| Crystal | Space group | Case | experiment | Theory | Remark | Result |
|---|---|---|---|---|---|---|
| intermetallic SrAgIn | Imm2, no. 44 | (001) biaxial strain, ε = -0.75% | SrAgIn (Imm2): a = 4.959, b = 7.947, c = 8.519 Å (X-ray diffraction, on the paper's own axes) | r2SCAN meta-GGA | - | a-axis lattice constant 4.938 angstrom; b-axis lattice constant 7.936 angstrom; unit cell dimension c 8.372 angstrom; volumetric mass density 6.282 g/cc; ⟨d$_{NN}$⟩ 3.038 angstrom; shortest Ag nearest-neighbour distance 2.859 angstrom |
| InAlPSb | Pmm2 | on the lattice of InGaPSb | - | HSE06 hybrid DFT | without LO-TO splitting | highest Γ-point phonon frequency 387 cm^-1 |
| Rb3O4F | I4/mmm | - | - | HSE06 hybrid DFT | - | formation enthalpy -1.01 eV per atom |
| RbAu$_{3}$Si (rubidium gold silicide) | R3m, no. 160 | - | - | PET-OMat-S (machine-learned potential) | - | elastic modulus C$_{44}$ 6.08 GPa; ν$_{H}$ 0.400; isotropic aggregate V$_{P}$ 2.785 km s⁻¹; polycrystalline transverse sound velocity 1.137 km s⁻¹; Debye temperature from elastic constants 132.7 K |